DFT results

BeZn6S7 in R3m was studied in DFT-r2SCAN, where its volume equals 18.8 Å^3/atom. Within rev-vdW-DF2, TaAs in P-62m is found to have a volume of 20.2 Å^3/atom. Within r2SCAN+D3(BJ), C22H19NOSe in P1 (at 2 GPa) is found to have a volume of 8.9 Å^3/atom. When C22H19NOSe (P1) at ambient pressure is measured, the volume is 10.32 Å³/atom (100 K, diffraction). BaCuO2 in Cmmm (+1.6% uniaxial strain along [010]) was studied in WC, where its volume equals 15.1 Å^3/atom. Within r2SCAN+rVV10, MoPt2Se6 in C2/m is found to have a volume of 21.6 Å^3/atom. Mg2Hg4SSe5 in P3m1 was studied in DFT-PBEsol, where its volume equals 27.4 Å^3/atom. ordered W0.5Mo0.5Te2 in Amm2 was studied in rev-vdW-DF2, where its volume equals 26.1 Å^3/atom. MnAg3Se4 in I-42m (spins alternating (101) planes) was studied in DFT-PBEsol, where its volume equals 23.7 Å^3/atom. Within rVV10, GeClF3 in Cmc21 (at 4 GPa) is found to have a volume of 15.3 Å^3/atom. Within r2SCAN+D3(BJ), C5H7N11O6 in P-1 (at 4 GPa) is found to have a volume of 8.4 Å^3/atom. Experimentally, C5H7N11O6 (P-1) at ambient pressure has a volume of 9.97 Å³/atom (150 K, diffraction). ordered NaIn0.5Ga0.5Te2 in Pmm2 was studied in DFT-r2SCAN, where its volume equals 36.1 Å^3/atom. Within DFT-PBEsol, Mn3Pd4In in I4/mmm (remark: not the ground state) is found to have a volume of 15.0 Å^3/atom. Within DFT-HSE06, Cs3TaO4 in Imm2 is found to have a volume of 27.1 Å^3/atom. Within DFT-PBEsol, Ba2CaMgCd2P2As2 in Cm is found to have a volume of 25.4 Å^3/atom. Within PET-MAD-S 1.6+D3(BJ) (machine-learned potential), SO2 (sulfurous anhydride) in Aea2 is found to have a volume of 17.7 Å^3/atom. When it is measured, the volume is 18.45 Å³/atom (143 K, diffraction). Within DFT-PBEsol, V10Ru in C2/m is found to have a volume of 12.9 Å^3/atom. Within DFT-PBEsol, Ca3V2O8 (tricalcium divanadate) in C2/m (-0.75% uniaxial strain along [010]) is found to have a volume of 12.8 Å^3/atom. Within DFT-PBEsol, UZnGa in P63/mmc is found to have a volume of 17.6 Å^3/atom. ZnInGeAs3 in Cm was studied in MACE-MPA-0 (machine-learned potential), where its volume equals 25.6 Å^3/atom. brookite titanium(IV) oxide was studied in DFT-r2SCAN, where its volume equals 10.8 Å^3/atom. In experiments on it, the volume is 10.72 Å³/atom (diffraction). Ba2Pt in R-3m was studied in DFT-r2SCAN, where its volume equals 45.8 Å^3/atom. Fe7Cr6 in R-3m (+2% biaxial strain in the (0001) plane) was studied in DFT-PBEsol (remark: doubtful), where its volume equals 11.1 Å^3/atom. Within DFT-r2SCAN, perovskite potassium trifluoronickelate in Pm-3m is found to have a volume of 12.7 Å^3/atom. CsKCuBrCl6 in P42/mmc was studied in DFT-HSE06, where its volume equals 31.6 Å^3/atom.